TiNbC2 (P4/mmm) by PBEsol -> atomic volume 10.5 Å³ per atom
CaZn₂P₂ (P3̄m1, No. 164), -1% uniaxial strain along [0001] by PBEsol -> lowest q = 0 optical phonon frequency ν_opt (minus sign if imaginary) 92.82 cm^-1, mean κ_lat (T = 300 K) 7.128 W m⁻¹ K⁻¹, lattice thermal conductivity perpendicular to the c axis at 300 K 8.055 W m⁻¹ K⁻¹, lattice thermal conductivity κL along c at 300 K 5.275 W m⁻¹ K⁻¹, κl,avg (300 K, no isotope scattering) 7.370 W m⁻¹ K⁻¹ [measured: unstrained CaZn2P2 (P-3m1): thermal conductivity = 3.3 W/(m K) (295 K, experimental lattice thermal conductivity)]